Calculated properties

Calculations on famatinite Cu3SbS4 (I-42m) (-2% uniaxial strain along [100]) with DFT (r2SCAN) yield a wavenumber of the lowest-lying optical phonon at the Brillouin zone centre (negative if imaginary) of 72.55 cm⁻¹. With DFT (PBEsol), we obtain for MgS4Te2Zn5 (Cm) (remark: doubtful) a harmonic mean of the directional hole effective masses of 0.516 mₑ. With EAM (force field), we obtain for Ni2Ti (Fd-3m) a cell volume per atom of 12.9 A^3/atom. With PBEsol+D3(BJ), we obtain for AgGa2Ge (P4/mmm) an enthalpy of formation of 0.08 eV atom⁻¹. Calculations on ordered Zn0.5Cd0.5Se (Cm) with DFT (r2SCAN) yield a highest Γ-point phonon frequency of the simulation cell of 207.5 cm⁻¹. Calculations on tetragonal lanthanum vanadate with PET-OMAD-S (machine-learned potential) yield a shear modulus (VRH average) of 30.01 GPa, a modulus of elasticity (Hill average) of 77.20 GPa, a C11 of 103.8 GPa, a C12 of 4.26 GPa, a C13 of 44.32 GPa and a C33 of 208.0 GPa. Calculations on In3PAs2 (P3m1) (on the lattice of In3PSb2) with hybrid DFT (HSE06) yield a calculated E_gap of 0.00 eV. Measurements on unstrained In3PAs2 (alloy, F-43m) find a band gap of 0.7 eV (0 K, transmission edge and photoluminescence). With PET-OMat-S (machine-learned potential), we obtain for CdCoMnNi (F-43m) a shear modulus (VRH average) of 49.95 GPa, a modulus of elasticity (Hill average) of 133.6 GPa, a C11 of 169.3 GPa, a C12 of 120.5 GPa, a C44 of 80.38 GPa and a Poisson's ratio (Voigt–Reuss–Hill average) of 0.337. Calculations on Al2BP2As (I-4m2) with DFT (PBEsol) yield a bulk modulus B of 97 GPa. Calculations on O6PbRuTe (P312) (pressure: 10 GPa) with MACE-MPA-0 (machine-learned potential) yield a cell volume per atom of 13.4 A^3/atom. Calculations on FeCo2PdN (P4/mmm) (+2.25% shear strain between [110] and [001]) with SCAN yield a near-Fermi-level density of states (DOS, window half-width ≈ 0.2 eV) of 0.555 states/eV per atom, a near-EF spin polarization of -74.82 % and a largest on-site spin moment of 3.027 Bohr magnetons. With hybrid DFT (HSE06), we obtain for ordered Cd0.25Zn0.75S0.5Se0.5 (Amm2) (in the unit cell of MgZn3S2Se2) a calculated E_gap of 2.31 eV. With DFT (PBEsol), we obtain for IrPt3Si2 (P-4m2) an electrical resistivity at 300 K of 2.7 μΩ-cm. Calculations on Ge2Pd3PtSi2 (Amm2) (in the unit cell of PtNi3Ge2Si2) with DFT (PBEsol) yield an electrical resistivity at 300 K of 9.9 μΩ-cm. With r2SCAN+D3(BJ), we obtain for CdPSeS2 (C2/m) a harmonic mean of the directional hole effective masses of 0.791 mₑ. Calculations on LaNNiO (Pmmm) with PET-OMat-S (machine-learned potential) yield a highest Γ-point phonon frequency of the simulation cell of 583.1 cm⁻¹. Calculations on OF2 (I41/amd) (at 2 GPa) with r2SCAN+D3(BJ) (remark: without LO-TO splitting) yield a top zone-centre optical mode of 1019 cm⁻¹. With DFT (PBEsol), we obtain for magnesium germanium phosphide (I-42d) (uniaxial strain ∥ [001]: +2.4%, transverse dimensions constant) a total energy per atom referenced to zero strain of 3.067 meV per atom and a uniaxial stress (+ tensile, − compressive) of 1.860 GPa. Calculations on KZn4P3 (R-3m) with hybrid DFT (HSE06) yield a calculated minimum direct band gap of 1.351 eV. Calculations on NbPt2 (Immm) ((001) plane strained biaxially by +1.6%) with PET-MAD-S 1.6 (machine-learned potential) yield a cell volume per atom of 16.2 A^3/atom. In experiments on unstrained NbPt2 (Immm), the volume is 15.60 Å³/atom (diffraction). Calculations on CsLiMgS2 (I-4m2) with hybrid DFT (HSE06) yield a length of lattice vector a of 4.193 Å, a c-axis length of 14.20 Å, a density ρ of 3.036 g/cm³, a mean NN distance of 2.714 Å and a mean Mg–neighbor distance (4 nearest neighbors) of 2.460 Å. With rev-vdW-DF2, we obtain for FrK3Cl4 (Cmmm) an enthalpy of formation of -2.07 eV atom⁻¹. Calculations on Nb5W (C2/m) with optB88-vdW yield a calculated E_gap of 0.00 eV. Calculations on Ge5Pb (Cm) with SOGGA yield a calculated E_gap of 0.00 eV. With MS-B86bl, we obtain for Al2O9Sr3Zr (P-3m1) a near-Fermi-level density of states (DOS, window half-width ≈ 0.4 eV) of 0.540 states/eV per atom. With DFT (r2SCAN), we obtain for TiTaSb (I4/mmm) (+5.4% shear strain between [001] and [110]) (remark: without LO-TO splitting) a top zone-centre optical mode of 246 cm⁻¹. Calculations on HfSnSi2O8 (I-4m2) with mBJ yield a conduction-band effective mass of 0.52 mₑ. Calculations on NbCu2Ag (P4/mmm) with DFT (PBEsol) yield a C13 of 130.2 GPa, a C33 of 197.5 GPa, a C44 of 81.72 GPa, a direction-averaged ωp of 5.956 eV, an ωp (basal plane) of 6.613 eV and a c-axis Drude plasma frequency of 4.354 eV. With hybrid DFT (HSE06), we obtain for HgNa2Se2 (I4/mmm) (under biaxial strain of +1.6% in the (001) plane, other dimensions fixed) a calculated minimum direct band gap of 2.381 eV. Calculations on CdHgSe2 (P4/mmm) with WC yield a calculated E_gap of 0.00 eV. With hybrid DFT (HSE06), we obtain for Ba2SrV2O8 (R-3m) a cell volume per atom of 15.4 A^3/atom. With PET-OMat-S (machine-learned potential), we obtain for As3Ga5N2 (I-4m2) a cell volume per atom of 18.2 A^3/atom.